With PBE+D3(BJ), we obtain for the (100) Ag3 P1 S4 surface (space group Pmn2₁) (11.3 Å film) a computed band-gap energy of 1.77 eV. In the lab, bulk Ag3 P1 S4 (Pmn21) shows an optical gap of 2.43 eV (at room temperature, by diffuse reflectance).

Calculations on a substitutional tantalum impurity at the niobium site (site 1 of 2) in monoclinic NbTe₂ (1 in 9) with r2SCAN+D3(BJ) yield a cell parameter a of 14.69 angstrom, a b of 3.662 angstrom, a lattice constant c of 9.405 angstrom, a mean distance between the dopant and its 6 nearest neighbours of 2.833 angstrom and a relative change in volume per atom of 0.064 %.

With DFT (LDA), we obtain for an isolated sheet of Sc4 Se1 Te5 (space group Cm) (2 layers) an electron affinity (EA) of 5.26 eV.

Calculations on the (110) B4 Ru1 Zn1 surface (space group Pmm2) (9.8 Å film) with optB86b-vdW yield a work function Φ of 4.47 eV.

Calculations on Fe1 In2 S4 (space group I4₁/amd) with PW91 yield a DOS within ~0.4 eV of E_F of 0.386 states/eV per atom, a near-E_F spin polarization of -88.60 % and a maximum spin magnetic moment on a single atom of 3.154 μ_B.

With DFT (LDA), we obtain for a substitutional chlorine impurity at the selenium site (next to 3 Sn) in Pt1 Se4 Sn1 (space group P3̄m1) (1 in 16) a DOS within ~0.4 eV of E_F of 0.276 states/eV per atom.

Calculations on a substitutional gallium impurity at the tin site in Cu2 Ni1 Se4 Sn1 (space group I4̄) (1 in 4) with DFT-PBEsol yield a cell parameter a of 5.507 angstrom, a lattice constant c of 11.15 angstrom, a mean distance between the dopant and its 4 nearest neighbours of 2.444 angstrom and a relative change in volume per atom of -1.567 %.

With PET-MAD-S 1.6 (machine-learned potential), we obtain for delta′-NbN (space group P6₃/mmc) an average volume per atom of 10.7 A^3/atom. In experiments on it, the volume is 10.55 Å³/atom (diffraction).

Calculations on the (100) facet of VO₂(R) (13.7 Å film) with HSE03 (remark: doubtful: this k-mesh is coarse for a metal) yield a work function Φ of 6.17 eV. In experiments on VO2 (P21/c), the work function is 4.81 eV.

With DFT-PBE, we obtain for a substitutional gold impurity in face-centered cubic Pd (1 in 27) a substitutional energy of -0.17 eV.

Calculations on Pb substituting for Al in Li3GaAl2O6 (space group C2/m) (1 in 6) with DFT-PBEsol yield a cell parameter a of 9.794 angstrom, a b of 2.921 angstrom, a lattice constant c of 8.330 angstrom, a mean distance between the dopant and its 6 nearest neighbours of 2.237 angstrom and a relative change in volume per atom of 7.219 %.

Calculations on B1 O4 Ta1 (space group I4₁/amd) with DFT-PBE yield a theoretical density of 7.795 g/cm^3, an avg. NN distance r_NN of 1.578 angstrom, a cell parameter a of 6.280 angstrom, a lattice constant c of 5.526 angstrom and an avg. distance from Ta to its 8 NNs of 2.087 angstrom. Measurements on it find a density of 7.86 g/cm³ (behierite) and a = 6.213, c = 5.486 Å (diffraction).